Calculated properties

| Formula | Symmetry | System | Method | Remark | Result | observed |
|---|---|---|---|---|---|---|
| orthorhombic Ag5CuSn2 | Pmm2, #25 | -4.5% uniaxial strain along [100] | PBEsol | - | theoretical energy band gap 0.00 eV | - |
| monoclinic In2Al4Sb3As3 | Cm, #8 | - | r2SCAN | - | density ρ 4.630 g cm⁻³; ⟨dNN⟩ 2.556 Å; lattice parameter along the a axis 14.20 Å; unit-cell parameter b 4.269 Å; c-axis lattice parameter 12.11 Å; lattice angle β of the conventional cell 115.0 ° | - |
| trigonal Co3Ni4Sn4 | P3m1, #156 | - | MACE-MPA-0 (machine-learned potential) | - | volume 14.6 Å³ per atom | - |
| trigonal CdZn2S2Te | P3m1, #156 | +0.5% biaxial strain in the (11-20) plane | PBEsol | - | volume 23.9 Å³ per atom | - |
| rhombohedral HgZnSeTe | R3m, #160 | +2% uniaxial strain along [11-20] | PBEsol | doubtful: it includes the strain energy of another functional's geometry | strain energy 5.293 meV per atom | - |
| orthorhombic K2MnPI | Ima2, #46 | - | PBE | not the ground state | lattice parameter along the a axis 6.696 Å; unit-cell parameter b 7.611 Å; c-axis lattice parameter 13.53 Å; density ρ 2.803 g cm⁻³; ⟨dNN⟩ 2.917 Å; shortest center-to-vertex distance in the P coordination polyhedron 2.365 Å | - |
| monoclinic Mo3ReS8 | Pm, #6 | +0.8% biaxial strain in the (001) plane | GFN1-xTB (tight binding) | doubtful: it relaxed to a cell whose proportions differ from the given one's by over 8% | density of states within about 0.4 eV of the Fermi energy 0.232 states/eV per atom; strain energy 1.210 meV per atom; avg. in-plane stress (+ = tension) 1.410 GPa | - |
| GeSe | - | ultrathin sheet | PBEsol | - | ionization potential 4.30 eV | - |
| BaCd2S3 | Cmmm | at 4 GPa | PBEsol | - | density of states within about 0.2 eV of the Fermi energy 0.130 states/eV per atom | - |
| cubic CaNbO3 | Pm-3m, #221 | on the lattice of CaTiO3 | r2SCAN | - | density of states within about 0.2 eV of the Fermi energy 0.201 states/eV per atom | - |
| tetragonal Zr3GeO8 | I-42m, #121 | - | PBE | - | lattice parameter along the a axis 5.046 Å; c-axis lattice parameter 10.58 Å; density ρ 5.845 g cm⁻³; ⟨dNN⟩ 1.958 Å | a = 5.005, c = 10.55 Å (neutron diffraction) |
| monoclinic CoAg | P2/m, #10 | - | EAM (force field) | - | volume 14.3 Å³ per atom | - |
| GaNiO3 | R-3 | - | PW91 | not the ground state; doubtful: the run may have ended in a false, metastable or unconverged electronic or spin state | theoretical energy band gap 0.00 eV | - |
| Ni2CuSn | F-43m | - | LDA | - | volume 12.5 Å³ per atom | Ni2CuSn (Fm-3m): volume = 13.05 Å³/atom (diffraction) |
| orthorhombic Pb4SSe3 | Imma, #74 | - | GFN1-xTB (tight binding) | doubtful: the cells may differ in a second way, such as a distortion that only some of them made, so their differences needn't come from the stated change | volume 25.3 Å³ per atom | - |
| Hf2N | P42/mnm | +1% biaxial strain in the (001) plane | PBEsol | - | strain perpendicular to the (001) plane -0.510 % | - |
| Sb2Se2Te | - | ultrathin sheet, -0.8% biaxial strain in its plane | PBE+D3(BJ) | - | electron band mass 0.12 m_e | - |
| rhombohedral Mn3Cr3O8 | R-3m, #166 | - | PBEsol | not the ground state | net magnetization 1.64 μ_B/atom | - |
| trigonal In3Ga5Se6S2 | P3m1, #156 | +2% biaxial strain in the (0001) plane, other dimensions held | r2SCAN+D3(BJ) | - | theoretical energy band gap 0.88 eV | - |
| orthorhombic AsCoO2S | Pmm2, #25 | at 4.5 GPa | rev-vdW-DF2 | - | largest local magnetic moment (spin contribution) 1.555 Bohr magnetons | - |
| rhombohedral V5CN4 | R-3m, #166 | - | PBEsol | - | volume 8.5 Å³ per atom | - |
| orthorhombic NaLiO8Cl2 | Amm2, #38 | +2.4% biaxial strain in the (100) plane | HSE03 | - | theoretical minimum direct band gap 7.278 eV | - |
| TiSe2 | - | ultrathin sheet | LDA | - | density of states within about 0.2 eV of the Fermi energy 0.312 states/eV per atom | - |
| normal spinel Mg2SnO4 | Fd-3m, #227 | - | PBE | - | density ρ 4.721 g cm⁻³; ⟨dNN⟩ 2.025 Å; lattice parameter along the a axis 8.666 Å; mean distance d_avg of the 4 nearest atoms from the Sn site 1.995 Å | density = 4.864 g/cm³ (spinel, X-ray density), a = 8.6 Å (H1_1 (spinel type), diffraction) |